First-principles data

BIrLa [No. 14]
functional: GGA-PBE
density: 9.78 g/cm³
energy above competing phases: 7 meV/atom
cohesive energy: 6.62 eV/atom
states at Fermi level: 0.28 per eV per atom

Mg2NiPdSb2 [R3m]
functional: r2SCAN+rVV10
magnetic moment: 0.00 μB per atom

Cs₂Sb₂Si [No. 72]
functional: r²SCAN
theoretical band gap: 0.91 eV

H₄La₂O₂Sr [No. 139]
functional: r²SCAN
volume: 16.3 Å³ per atom

NaO₈TbW₂ [No. 1]
functional: r²SCAN
hydrostatic piezoelectric coefficient: 3.1 pC/N
largest piezoelectric shear coefficient: 6.2 pC/N
largest coupling of a shear thickness vibration: 2.9 %

CsGaSe₂-mC16
functional: r2SCAN+rVV10
change of the mean refractive index with pressure: 59.30 10⁻³ per GPa
largest acousto-optic figure of merit for longitudinal sound: 130.22 10⁻¹⁵ s³/kg
largest Brillouin figure n⁷p²/ρv: 926.7 10⁻⁹ m² s/kg

L12 Rh₃Ta [No. 221]
functional: time-dependent LDA
main peak of electron energy loss by TDDFT: 28.3 eV

Bi₂BrLiSr [No. 59]
functional: r2SCAN+rVV10, from the optical spectrum
plasma energy of the free electrons: 6.20 eV

chromium monophosphide (CrP) [No. 187]
functional: r²SCAN
magnetic moment: 0.00 μB per atom

Na₂SSe₂Ti [No. 15]
functional: r2SCAN+rVV10
volume: 23.8 Å³ per atom

MgS [F-43m]
functional: r²SCAN
largest coupling of a longitudinal thickness vibration: 2.1 %
largest longitudinal piezoelectric strain coefficient: 5.4 pC/N
largest longitudinal piezoelectric stress coefficient: 0.35 C/m²
largest transverse coefficient e31,f of a clamped film: 0.31 C/m²
largest longitudinal piezoelectric voltage coefficient: 93.0 mV m/N
largest harvesting figure e31,f²/ε: 1.7 GPa

PbSb2O6-type SrSb2O6 [P-31m]
functional: a calculation of effective masses (r2SCAN on HSE06's structure, without spin-orbit coupling)
hole mass in the lightest direction: 3.17 mₑ
hole mass in the heaviest direction: 8.01 mₑ
holes' distance to the next band at their edge: 0.42 eV
electrons' least distance to the next band, among the states near their edge: 2.97 eV
holes' least distance to the next band, among the states near their edge: 0.10 eV

orthorhombic dicalcium silicide
functional: r2SCAN+rVV10
electron effective mass: 0.30 electron masses

AsBr₃Ca₃ [No. 221]
functional: HSE06+D3
theoretical least direct gap: 2.43 eV
density: 3.63 g/cm³
energy above competing phases: 7 meV/atom

S₂Sb₂Se [No. 156]
functional: r²SCAN
electronic permittivity: 14.84
lowest optical vibration at Γ: 44 cm⁻¹
highest vibration at Γ, with the longitudinal shift: 271 cm⁻¹
mean frequency of the polar vibrations: 62 cm⁻¹

CoEuO₃ [No. 74]
functional: r²SCAN
formation energy: -2.23 eV per atom

LiCa2Pt [Fm-3m]
functional: r2SCAN, from the optical spectrum
plasma energy of the free electrons: 4.06 eV

copper gallium disulfide (CuGaS₂) [No. 8]
functional: HSE
magnetic moment: 0.00 μB per atom

In2MoS2 [P3m1]
functional: r2SCAN+rVV10, from the Fermi surface
mean plasma frequency: 5.64 eV

Sr2BeMoN4 [I-4], gap: HSE06, wavelength: 589, thickness: 500
functional: PBE with independent particles and HSE06's gap, where absorption reaches 1 per μm
remark: by direct transitions alone, 0.04 eV above the indirect gap
photon energy at which absorption reaches 1 per μm: 3.21 eV

AuI₄O₁₂Rb [No. 5]
functional: r2SCAN, static, by perturbation theory
static d for like polarisations in the best direction: 11.90 pm/V
powder's static d: 8.09 pm/V

Ba2YNbO6 [Fm-3m]
functional: a calculation of effective masses (r2SCAN on HSE06's structure, without spin-orbit coupling)
hole mass in the lightest direction: 2.19 mₑ
hole mass in the heaviest direction: 2.19 mₑ
holes' distance to the next band at their edge: 0.00 eV
electrons' least distance to the next band, among the states near their edge: 0.00 eV
holes' least distance to the next band, among the states near their edge: 0.00 eV

BeMgS₄ [No. 4]
functional: r²SCAN
formation energy: -0.79 eV per atom

cesium trichlorostannate (CsSnCl₃) [No. 161]
functional: HSE
theoretical band gap: 3.43 eV
experimental value: CsSnCl3 (phase not stated): optical gap 2.88 eV (optical transmission)

AsCuNa₂ [No. 63]
functional: HSE
theoretical band gap: 1.29 eV

Li2IrSi [F-43m]
functional: phonons alone in r2SCAN, at 300 K
mean free path of electrons at 300 K in r2SCAN: 9.9 nm

CaMgNiH4 [P213]
functional: r2SCAN+rVV10
formation energy: -0.48 eV per atom

clausthalite (lead(II) selenide)
functional: r2SCAN+rVV10
theoretical least direct gap: 0.57 eV
experimental value: smallest direct gap 0.29 eV (rocksalt, 300 K, direct)

RbWO3F [Cm]
functional: r²SCAN
magnetic moment: 0.00 μB per atom

NbO₅Ta [No. 31]
functional: PBE+D3
electronic permittivity: 5.11
lowest optical vibration at Γ: 31 cm⁻¹
highest vibration at Γ, with the longitudinal shift: 972 cm⁻¹
total width of the hyperbolic ranges: 776 cm⁻¹
lowest polar vibration: 55 cm⁻¹

2H-LiNbS₂ [No. 194]
functional: r2SCAN+D4
volume: 15.7 Å³ per atom
experimental value: volume 15.49 Å³/atom (diffraction)

lithium aluminum chloride (LiAlCl₄) [No. 63]
functional: r2SCAN+rVV10
volume: 22.6 Å³ per atom
experimental value: LiAlCl4 (P21/c): volume 24.63 Å³/atom (diffraction)